## ScCu3S3 (R-3)
GGA-PBEsol results
calculated electronic band gap: 0.93 eV
experimental value: ScCu3S3 (trigonal, P-3): band gap 1.86 eV (thermal gap from conductivity)

## Ba3SiS (P3m1), under 2 GPa
HSEsol results
calculated electronic band gap: 0.79 eV

## GeSi5 (C2/m), -1% uniaxial deformation along [010]
revPBE results
calculated electronic band gap: 0.51 eV

## ordered Si2.5Ge0.5C2 (I-4m2), +1.5% uniaxial deformation along [001]
SCAN results
calculated electronic band gap: 0.00 eV

## Mo2SSeTe2 (P3m1), (0001) plane strained biaxially by -1%
PBE0 results
remark: doubtful
calculated electronic band gap: 1.12 eV

## NaLaZr2O6 (Imm2), uniaxial [010] strain of +2%, laterally clamped
HSE06@PBE results
calculated electronic band gap: 5.71 eV

## BAs (P-6m2)
GFN1-xTB (tight binding) results
calculated electronic band gap: 0.45 eV
experimental value: BAs (cubic, F-43m): band gap 1.81 eV

## Tl (Fm-3m), +1.5% shear strain between [001] and [110]
DFT-LDA results
calculated electronic band gap: 0.00 eV
experimental value: unstrained Tl (hexagonal): band gap 0 eV (metallic, no gap)

## MgCd2PAs (P3m1), +3.6% uniaxial strain along [11-20]
WC results
calculated electronic band gap: 0.00 eV

## In5AlP6 (P-4m2)
GW (G0W0 from PBEsol) results
calculated electronic band gap: 1.51 eV

## LaAlGa2O6 (R3)
GW (G0W0 from PBE) results
calculated electronic band gap: 4.79 eV

## PbZn3Se2Te2 (Pm)
HSE06 hybrid DFT results
calculated electronic band gap: 1.22 eV

## Sr2HfPbO6 (P4/m)
r²SCANh results
calculated electronic band gap: 2.37 eV

## SrMgHfZrO6 (Pmm2), under 8 GPa
GGA-PBE results
calculated electronic band gap: 2.99 eV

## CoPtPdNi (Pm), (001) plane strained biaxially by +1%
GGA-PBE results
calculated electronic band gap: 0.00 eV

## CdMnSSe (Cm)
WC results
calculated electronic band gap: 0.79 eV

## ordered Si0.5Ge0.5 (Cm), (001) plane strained biaxially by +1.6%
r2SCAN meta-GGA results
calculated electronic band gap: 0.58 eV
experimental value: Si0.5Ge0.5 (alloy, amorphous): optical gap 1.45 eV (film, hydrogenated a-Si,Ge:H, about 50 at.% Ge, glow discharge, Tauc plot)

## Nb8C3N5 (Amm2), +0.75% uniaxial deformation along [010]
AM05 results
calculated electronic band gap: 0.00 eV

## Ni3Zn3Ge2 (Pm), +1.5% equibiaxial strain in (001), other strain components zero
DFT-LDA results
calculated electronic band gap: 0.00 eV

## Nb4CS3 (P3m1)
r2SCAN meta-GGA results
calculated electronic band gap: 0.00 eV

## InAl3N4 (P3m1)
HSE06@PBE results
calculated electronic band gap: 2.33 eV

## ordered Hg0.5Zn0.5Se (P3m1), (10-10) plane strained biaxially by +0.8%
GGA-PBE results
remark: doubtful: the gap is so narrow that the bands may be crossed or inverted
calculated electronic band gap: 0.02 eV

## Sr2InVO6 (Fm-3m)
HSE06 hybrid DFT results
calculated electronic band gap: 3.11 eV

## CdI2-type SnSe2, (0001) plane strained biaxially by -1%
HSE06+D3(BJ) results
calculated electronic band gap: 1.04 eV
experimental value: unstrained SnSe2 (1T layered hexagonal (trigonal), P-3m1): band gap 1.21 eV (77.6 K, scanning tunneling spectroscopy)